With DFT-HSE06, we obtain for Na2AgP (Cmcm) a calculated band gap of 1.27 eV.
With r2SCAN+rVV10, we obtain for cubic K3AlF6 a volume of 15.3 Å³/atom.
Calculations on MoRu4Ga3 (I4/mmm) with DFT-r2SCAN yield a density of 10.68 g/cm³, an energy above competing phases of -22 meV/atom, a cohesive energy of 5.25 eV/atom and a states at Fermi level of 0.27 per eV per atom.
Calculations on AlTi4N3 (P63/mmc) with DFT-r2SCAN yield a bulk modulus of 213 GPa. Experiment gives it a bulk modulus of 216 GPa (powder, synchrotron X-ray diffraction in a diamond anvil cell to 55 GPa).
With r2SCAN+rVV10, we obtain for Sr2NiZn (R3m) a volume of 30.7 Å³/atom.
With DFT-r2SCAN, we obtain for NiRh (P4/mmm) a magnetisation μ0M in r2SCAN of 0.86 T, a self-consistent anisotropy field in r2SCAN of 10.5 T, a self-consistent bound on the energy product in r2SCAN of 147 kJ/m³ and a self-consistent magnetic hardness κ in r2SCAN of 2.47.
Calculations on Sr2GdRuO6 (P21/c) with DFT-r2SCAN yield a calculated band gap of 1.08 eV.
With diffusion Monte Carlo on cohesion (with LDA's fixed nodes, against r2SCAN), we obtain for BaSO4 (Pnma) a correction by diffusion Monte Carlo to the cohesive energy of -0.09 eV per atom.
Calculations on ScZr2N2 (Immm) with the RPA on the bulk modulus (on r2SCAN's orbitals) yield a bulk modulus by the RPA of 168 GPa.
With DFT (LDA), we obtain for Sr2EuAs4 (Fdd2) (compare: elements) a volume in LDA of 25.67 Å³ per atom, a formation energy in LDA of -1.031 eV per atom and a largest moment on an atom in LDA of 6.66 μB.
With diffusion Monte Carlo on cohesion (with LDA's fixed nodes, against r2SCAN), we obtain for Mg4TeSe2S (P-4m2) a correction by diffusion Monte Carlo to the cohesive energy of 0.00 eV per atom.
With DFT-r2SCAN, we obtain for Na4Pt3O8(0001) (R-3m) an ionization energy of 1.55 eV.
With DFT-r2SCAN, we obtain for Heusler Ni2MnSb (Fm-3m) a net moment of 1.08 μB/atom. Measurements on it find a saturation moment per atom of 0.805 μB (low-temperature magnetization).
With DFT-HSE06, we obtain for Li2HfWO6 (R3) a calculated least direct gap of 4.75 eV.
Calculations on NaGaP(001) (C2/m) with DFT-r2SCAN yield a surface energy of 0.27 J/m2.
Calculations on Ba2NiUO6 (Fm-3m) with DFT-r2SCAN (remark: the magnetic order is undecided) yield a largest atomic moment of 1.62 μB, a magnetisation of 0.00 T and a lead of parallel spins over the best other order of 0.0 meV per magnetic atom.
With DFT-HSE06, we obtain for C6O2F4 (P21/c) a calculated least direct gap of 2.77 eV.
Calculations on LiCa2 (P4/nmm) with DFT-r2SCAN yield a shear modulus of 10 GPa and a Young's modulus of 25 GPa.
With PBEsol+DMFT at 600 K with a fixed double counting, we obtain for Fe5B3 (I4/mcm) a magnetic ions' share of the states at the poorer edge of the gap by DMFT, taken as 0 if there is no gap or a wide band sets it of 0.00 % and a mean lasting moment of the Fe atoms by DMFT of 1.02 μB.
Calculations on La5Ag3(213) (I4/mcm) with DFT-r2SCAN yield a surface energy of 0.80 J/m2.
With DFT-r2SCAN, we obtain for Ta4Fe3Os (Pmmm) (no spin) a density of 15.47 g/cm³, a cohesive energy of 6.70 eV/atom and a states at Fermi level of 1.295 per eV per atom.
Calculations on Mg2Al2Se3S2 (P-3m1) with DFT-r2SCAN yield a bulk modulus of 30 GPa.
Calculations on Ti2SiC MAX phase with DFT-r2SCAN yield a net moment of 0.00 μB/atom.
With r2SCAN+DMFT at 600 K with a fixed double counting, we obtain for alpha″-Fe8N (double counting: fixed, kelvin: 600) a magnetic ions' share of the states at the poorer edge of the gap by DMFT, taken as 0 if there is no gap or a wide band sets it of 0.00 %.